Simulation summary

- Pb2TiSnO6 (space group Pmm2): HSE06 calculated electronic band gap 3.10 eV
- PtNiCo2 (space group P4mm): WC calculated electronic band gap 0.00 eV
- Ga2AlSb3 (space group Imm2): r²SCAN+D3(BJ) calculated electronic band gap 0.61 eV
- MnAl (space group Pm-3m), on the lattice of MnRh: LDA calculated electronic band gap 0.00 eV
- RbAgO (space group I4/mmm), lattice parameters set to KAgO values: vdW-DF-cx calculated electronic band gap 1.46 eV
- KLaSn2O6 (space group P4/mmm), (110) in-plane biaxial strain of +1%: LDA calculated electronic band gap 1.57 eV
- ordered Si0.875Ge0.125 (space group P-43m): HSE06@PBE calculated electronic band gap 0.96 eV
- Na2SrV4O12 (space group P4/nbm), -1.5% axial strain in the [110] direction: PBE calculated electronic band gap 2.98 eV
- rock-salt MgSe (space group Fm-3m): GW (G0W0 from PBE) calculated electronic band gap 2.86 eV; vs experiment: MgSe (zinc blende, F-43m): band gap 4.05 eV (300 K)
- ordered Na0.5Li0.5TaO3 (space group Cmmm): GW (G0W0 from PBE) calculated electronic band gap 3.46 eV
- cubic BaZrO3, under 4 GPa: HSE06 calculated electronic band gap 4.80 eV; vs experiment: BaZrO3 (Pm-3m): optical gap 4.76 eV (assuming an indirect gap, at an unstated temperature, from a Tauc plot of transmission, on a single crystal)
- YGaAl2N4 (space group Cm): HSE06 calculated electronic band gap 3.39 eV
- ordered Ba0.5Sr0.5Ti0.5Hf0.5O3 (space group I-4): SCAN calculated electronic band gap 3.05 eV
- ordered Si0.5Ge0.25Sn0.25 (space group Pmm2), (001) in-plane biaxial strain of +1%: PBE0 (remark: doubtful: the step to a band edge, which was taken from another method's bands, may not hold here) calculated electronic band gap 1.35 eV
- ordered Hg2SnS2Te0.5Se0.5 (space group Amm2): HSE03 calculated electronic band gap 0.00 eV
- ordered AlSe0.5S0.5 (space group R3m): PBE calculated electronic band gap 1.24 eV
- CaGaSiH (space group P3m1): GW (G0W0 from PBE) calculated electronic band gap 0.83 eV
- K2NaCl3 (space group P-3m1), (0001) plane strained biaxially by +2.4%, remaining dimensions unchanged: HSE06@PBE calculated electronic band gap 6.07 eV
- Al3PAs2 (space group Imm2): HSE06@PBE calculated electronic band gap 2.14 eV
- TiVMnFe (space group P4mm), at 2.5 GPa: LDA calculated electronic band gap 0.00 eV
- WSSe (space group P-3m1), +2% uniaxial strain along [11-20], other dimensions held: LDA calculated electronic band gap 0.64 eV; vs experiment: WSSe (P3m1): optical gap 1.84 eV (film, 1 layer, photoluminescence band centre)
- monoclinic InSe (space group C2/m): PBE0 calculated electronic band gap 1.78 eV; vs experiment: InSe (layered bulk crystal, polytype not specified, R3m): band gap 1.35 eV (optical transmission)
- MgBeS4 (space group P21/c): HSE06@PBE calculated electronic band gap 3.05 eV
- GaB2N3 (space group R32): HSE06@PBE calculated electronic band gap 2.04 eV